Simulation summary

NbTaY2O7N (P1, no. 1), closely spaced impurity pair / GGA-PBEsol / lattice constant a: 6.599 Å / lattice constant b: 6.565 Å / lattice constant c: 7.220 Å / shortest distance between the two N atoms: 1.498 Å
Cd2AsP3 (C2, no. 5) / r²SCAN / mean distance from As to its 4 nearest neighbours: 2.536 Å / mean distance from P to its 4 nearest neighbours: 2.436 Å
GeC (P-6m2, no. 187), 2D sheet, 3 layers thick / rev-vdW-DF2 (remark: doubtful) / height between the outermost atoms: 7.052 Å
WMoTe4 (tungsten molybdenum telluride) (Cm, no. 8), 2D sheet, 2 layers thick / PBE0@PBE / calculated band gap: 2.0 eV
intermetallic La3Sn (Pm-3m, no. 221), substitutional aluminum impurity at the tin site, sublattice concentration 1/8 / GGA-PBE / density of states within about 0.4 eV of the Fermi level: 1.191 states/eV per atom
MoW2S8O (Cmmm, no. 65) / PET-OMAD-S (machine-learned potential) / shear modulus (Hill average): 39.15 GPa / Young's modulus (Hill average): 100.7 GPa / highest zone-centre vibration of the computed cell: 518.5 cm⁻¹ / Poisson's ratio (Hill average): 0.287 / longitudinal speed of sound in a polycrystal: 5.766 km/s / transverse speed of sound in a polycrystal: 3.153 km/s
TiTaC2 (titanium tantalum carbide) (R-3m, no. 166), (11-20) surface, 9.3-Å-thick slab / rev-vdW-DF2 / work function: 4.3 eV
Si3C2Ge (C2), (100) surface, 10.2 Å film / GGA-PBE / surface energy: 0.8 J/m2
In2Ga3As5 (indium gallium arsenide) (R3m, no. 160), substitutional silicon impurity at the arsenic site (site 3 of 5), 20% Si substitution / GGA-PBEsol / lattice constant a: 4.075 Å / lattice constant c: 51.26 Å / mean distance from the doped site to its 4 nearest neighbours: 2.545 Å / change in volume per atom: -1.155 %
CuMgZnGaS4 (I-4) / GGA-PBE / volume: 21 Å³/atom
intermetallic TiMg(110) surface (Pm-3m, no. 221), 11.8-Å-thick slab / GGA-PBEsol / density of states within about 0.2 eV of the Fermi level: 1.518 states/eV per atom
TaNb3PN3 (Pm), neutral P-on-N antisite (site 1 of 3), 32-atom cell, from the pure elements / r²SCAN+D3(BJ) (remark: doubtful: it includes the strain energy of another functional's geometry) / defect formation energy: 1.0 eV
intermetallic AuCuSn2 (P-3m1, no. 164) / PET-OMAD-S (machine-learned potential) / volume: 20 Å³/atom
Pb3Si2C (I-4m2), neutral Pb vacancy (next to 4 Si), 30-atom cell, from the pure elements / r²SCAN / defect formation energy: 0.2 eV
CaC2-II (C2/c), (010) surface, 8.2 Å film / r²SCAN / electron affinity: 3.1 eV
MoS2 (molybdenum sulfide), substitutional phosphorus impurity at the sulfur site in a sheet, sublattice concentration 1/24 / GGA-PBEsol (remark: doubtful) / ionization energy: 5.9 eV
alpha-PbO2-type GeO2(100) surface, 6.5-Å-thick slab / HSE06@PBE / calculated smallest direct gap: 3.743 eV; vs experiment: bulk GeO2 (rutile, P42/mnm): band gap = 4.68 eV (10 K, optical absorption)
cubic TiSrO3 (Pm-3m, no. 221), substitutional nickel impurity at the titanium site, sublattice concentration 1/8 / GGA-PBEsol / lattice constant a: 3.876 Å / mean distance from the doped site to its 6 nearest neighbours: 1.896 Å / change in volume per atom: -1.535 %
SnPtTe4 (tin platinum telluride) (C2/m, no. 12), (100) surface, 10.9-Å-thick slab / GGA-PBEsol / surface energy: 0.1 J/m2
NaO4I (C2/c, no. 15), substitutional nitrogen impurity at the oxygen site, sublattice concentration 1/16 / r²SCAN / lattice constant a: 7.455 Å / lattice constant b: 11.87 Å / lattice constant c: 5.297 Å / mean distance from the doped site to its nearest neighbour: 1.902 Å / change in volume per atom: 1.190 %
Cs2Hg2Sb2Se3S3 (Cm) / HSE06@PBE / calculated band gap: 1.7 eV
intermetallic MgYRu (Cmcm, no. 63) / GGA-PBEsol (remark: without LO-TO splitting) / top optical phonon: 359 cm-1
intermetallic MnFe(110) surface (P4/mmm, no. 123), 8.6-Å-thick slab / GGA-PBEsol (remark: doubtful) / density of states within about 0.2 eV of the Fermi level: 1.815 states/eV per atom
Al3NPAs (Imm2, no. 44), neutral arsenic self-interstitial, 30-atom simulation cell / GGA-PBEsol / net spin moment of the cell: 0.996 μB / largest spin moment on one atom: 0.208 μB